Computed values

YNiCu (space group Pmma), +1% biaxial strain in the (100) plane by r2SCAN+rVV10 => volume 17.6 Å³ per atom
BiTe (space group P6_3/mmc) by OFR2 => volume 40.0 Å³ per atom; vs lab value: BiTe (P-3m1): volume = 33.89 Å³/atom (diffraction)
Li3N (space group Pm-3m) by M06-SX => computed band gap 1.77 eV; vs lab value: Li3N (P6/mmm): band gap = 2.2 eV (300 K)
RbKH2I4 (space group I4) by DFT-PBEsol => electron effective mass 0.29 electron masses
Mg3Lu4Ga (space group P4/mmm) by DFT-r2SCAN => volume 24.3 Å³ per atom
Pt2ZnGa2 (space group P-3m1) by DFT-r2SCAN (remark: without LO-TO splitting) => highest zone-center phonon 222 cm⁻¹
NiO2 (space group Fm-3m) by MS0 => computed band gap 0.00 eV
TaCu3 (space group Fm-3m) by PET-OMAD-S (machine-learned potential) (remark: without LO-TO splitting) => highest zone-center phonon 219 cm⁻¹
BeZn3SSe3 (space group Cm) by DFT-r2SCAN => electron effective mass 0.18 electron masses
InGa6N7 (space group R3) by DFT-HSE06 => computed band gap 2.51 eV
CsIF2 (space group R-3m) by HLE17 => electron effective mass 1.45 electron masses
Sn3HfS3Se5 (space group P3m1), +2% (0001) biaxial strain, out-of-plane dimension fixed by HLE17 => median energy of the optical transitions 4.523 eV